Calculated properties

Q: What does LDA give for Ti3SiC (Cmcm)?
A: The atomic volume is 12.9 Å3/atom.

Task: estimate the PBEsol result for Co5Pd2 (C2/m).
Answer: atomic volume 11.8 Å3/atom

Q: What does PBEsol give for Ni3PdPt4Pb4 (I4mm) (-3% biaxial strain in the (100) plane)?
A: The atomic volume is 17.0 Å3/atom.

Task: estimate the r2SCAN+D3(BJ) result for AlSF (P-1).
Answer: atomic volume 16.7 Å3/atom

Task: estimate the HSE12 result for W4CrSc (Cm).
Answer: atomic volume 15.8 Å3/atom

Q: What does PBEsol give for AcMnTeO6 (P-31m) (remark: not the ground state)?
A: The atomic volume is 14.2 Å3/atom.

Task: estimate the vdW-DF3-opt2 result for AsS2 (P-3m1).
Answer: atomic volume 20.1 Å3/atom

Task: estimate the r2SCAN+rVV10 result for Nb3WS7Te (Pm) (+2.4% biaxial strain in the (001) plane).
Answer: atomic volume 21.2 Å3/atom

Q: What does PET-OMat-S (machine-learned potential) give for MoLi2NaO4 (I-42m) (remark: doubtful: it relaxed to a cell whose proportions differ from the given one's by over 8%)?
A: The atomic volume is 12.6 Å3/atom.

Task: estimate the PBEsol result for FeNb8 (Fmmm) (at 8 GPa).
Answer: atomic volume 16.0 Å3/atom

Q: What does PET-OMAD-S (machine-learned potential) give for Ni2WSi3 (Pmc21)?
A: The atomic volume is 12.7 Å3/atom.

Task: estimate the HSE06+D3 result for beta-InSe (P63/mmc) (-2% uniaxial strain along [0001]).
Answer: atomic volume 29.8 Å3/atom

Q: What does BEEF-vdW give for BaCa2Sn4 (Immm)?
A: The atomic volume is 34.1 Å3/atom.

Q: What does PBEsol give for TaPtSi (Pnma) (-0.75% biaxial strain in the (001) plane)?
A: The atomic volume is 14.8 Å3/atom.

Q: What does HSE03 give for VNa3Te4 (I-43m)?
A: The atomic volume is 31.0 Å3/atom.

Q: What does PBEsol give for NbTlNa2O4 (I-42m) (+2% biaxial strain in the (110) plane)?
A: The atomic volume is 16.5 Å3/atom.

Q: What does HSE06 give for GaFe3N (Cmcm) (remark: doubtful)?
A: The atomic volume is 12.3 Å3/atom.

Q: What does SevenNet-0 (machine-learned potential) give for NaBa2PtO6 (P4/mmm)?
A: The atomic volume is 14.8 Å3/atom.

Task: estimate the PET-MAD-S 1.6 (machine-learned potential) result for PdY (Cmcm).
Answer: atomic volume 22.4 Å3/atom

Task: estimate the PET-OMAD-S (machine-learned potential) result for Li3PSe4 (Pmn21).
Answer: atomic volume 22.6 Å3/atom

Q: What does PBEsol give for AlFe14Mn (Cmmm) (+1% uniaxial strain along [001])?
A: The atomic volume is 11.0 Å3/atom.

Q: What does PET-OMat-S (machine-learned potential) give for Mg3Cd3S4Se2 (P3m1)?
A: The atomic volume is 25.8 Å3/atom.

Task: estimate the BEEF-vdW result for SnCs2Cl4I2 (I4/mmm).
Answer: atomic volume 40.0 Å3/atom

Task: estimate the HSE06 result for MgAu3 (I4/mmm) (-1% uniaxial strain along [001]).
Answer: atomic volume 17.4 Å3/atom
Experiment gives unstrained MgAu3 (Cmcm) a volume of 16.92 Å³/atom (diffraction).

Q: What does PBEsol give for ordered TiRhMg0.5Zn0.5 (C2/m)?
A: The atomic volume is 15.3 Å3/atom.

Q: What does SevenNet-l3i5 (machine-learned potential) give for RhZnTe (F-43m)?
A: The atomic volume is 19.4 Å3/atom.

Task: estimate the SevenNet-l3i5 (machine-learned potential) result for SnFeRuZr (P4/nmm).
Answer: atomic volume 16.5 Å3/atom

Task: estimate the HSE06+D3 result for CS2 (P42/mnm).
Answer: atomic volume 31.0 Å3/atom

Q: What does HSE12s give for CoPt5Si3 (I-4m2)?
A: The atomic volume is 14.6 Å3/atom.

Task: estimate the PBEsol result for NiAuPd3Al (P-6m2).
Answer: atomic volume 14.4 Å3/atom

Q: What does PET-OMAD-S (machine-learned potential) give for ordered Cd0.75Zn0.25Te (C2/m)?
A: The atomic volume is 25.9 Å3/atom.

Q: What does PET-OMat-S (machine-learned potential) give for NiIrFeTa (Pmmm)?
A: The atomic volume is 13.5 Å3/atom.